{"formula": "SnSi4C2Ge3", "sg": "Cm", "case": "-1% uniaxial strain along [001]", "xc": "GFN1-xTB (tight binding)", "atomic volume [Å³/atom]": 18.0}
{"formula": "Pd", "sg": "Fm-3m", "xc": "DFT (r2SCAN)", "atomic volume [Å³/atom]": 15.1, "expt.": "volume 14.75 Å³/atom (diffraction)"}
{"formula": "trigonal PtHgIn", "sg": "P3m1", "xc": "DFT (r2SCAN)", "atomic volume [Å³/atom]": 22.2}
{"formula": "hexagonal AgSn", "sg": "P-6m2", "xc": "DFT (r2SCAN)", "atomic volume [Å³/atom]": 22.2}
{"formula": "monoclinic MgNi2Ta2O8", "sg": "C2/c", "xc": "PBE+U", "atomic volume [Å³/atom]": 11.3}
{"formula": "orthorhombic SnMo3Se8", "sg": "Imm2", "xc": "rev-vdW-DF2", "atomic volume [Å³/atom]": 22.7}
{"formula": "Mn2SeTe", "sg": "C222", "case": "-2% uniaxial strain along [001]", "xc": "MACE-MPA-0+D3(BJ) (machine-learned potential)", "remark": "doubtful", "atomic volume [Å³/atom]": 28.0}
{"formula": "tetragonal Ti2Ag", "sg": "I4/mmm", "case": "(001) biaxial strain, ε = +2%", "xc": "DFT (r2SCAN)", "atomic volume [Å³/atom]": 17.3}
{"formula": "rhombohedral ordered SnS1.25Se0.75", "sg": "R3m", "case": "(0001) biaxial strain, ε = -1.6%", "xc": "DFT (LDA)", "atomic volume [Å³/atom]": 23.1}
{"formula": "trigonal Hf2WMo3N6", "sg": "P3m1", "case": "uniaxially strained by -0.8% along [0001]", "xc": "PET-OMAD-S (machine-learned potential)", "atomic volume [Å³/atom]": 10.4}
{"formula": "cubic Mo (molybdenum)", "sg": "Im-3m", "xc": "DFT-PBEsol", "atomic volume [Å³/atom]": 15.3, "expt.": "volume 15.57 Å³/atom (diffraction)"}
{"formula": "CuAl2-type chromium diantimonide", "sg": "I4/mcm", "case": "ferromagnetic (110) sheets with alternating magnetization", "xc": "DFT-PBE", "atomic volume [Å³/atom]": 20.5, "expt.": "CrSb2 (Pnnm): volume 22.59 Å³/atom (diffraction)"}